First-principles data

HfSeH<sub>2</sub> in R3m | PBEsol | heat of formation -0.9 eV atom⁻¹
Mg-Y-Pd compound MgYPd<sub>2</sub> in P4/mmm | HSE06 | heat of formation -0.9 eV atom⁻¹
Sr2GeSiN4 in I-4 | optB88-vdW | heat of formation -1.2 eV atom⁻¹
TaRhNiLi in I-4m2 | RPA@r2SCAN | heat of formation -0.3 eV atom⁻¹
ZnIn<sub>4</sub>P<sub>4</sub>S in R3m | PET-OMat-S (machine-learned potential) | heat of formation -0.3 eV atom⁻¹
Zn<sub>4</sub>SnGeO<sub>8</sub> in C2/m | MACE-MPA-0 (machine-learned potential) | heat of formation -1.6 eV atom⁻¹
BaSr<sub>4</sub>N<sub>2</sub>Se<sub>2</sub> in C2/m | MACE-MPA-0 (machine-learned potential) | heat of formation -1.1 eV atom⁻¹
Mg2PtAg in P4/mmm | SCAN+rVV10 | heat of formation -0.7 eV atom⁻¹
Hf<sub>2</sub>Zr<sub>2</sub>CN in Cmmm | r2SCAN+SOC | heat of formation -1.1 eV atom⁻¹
copper silicide (Cu<sub>2</sub>Si) in Fm-3m | HSE06 | heat of formation 0.1 eV atom⁻¹
Rb3LuBr6 in R-3 | r2SCAN | heat of formation -2.2 eV atom⁻¹
calcium silver rhodium hydride (CaAgRhH<sub>6</sub>) in F-43m | PBEsol | heat of formation -0.4 eV atom⁻¹
L10 PdCu | PBEsol | heat of formation -0.1 eV atom⁻¹ [experimental value: PdCu (Pm-3m): formation enthalpy = -25.3 kJ/mol]
lanthanum indium germanide (LaInGe) in C2/m | HSE06 (remark: doubtful: it includes the strain energy of another functional's geometry) | heat of formation -0.7 eV atom⁻¹
Fe-Cd compound FeCd<sub>2</sub> in Cmcm | HSE06 | heat of formation 0.1 eV atom⁻¹
Rh-Pt compound RhPt<sub>3</sub> in Pm-3m | SevenNet-l3i5 (machine-learned potential) | heat of formation 0.0 eV atom⁻¹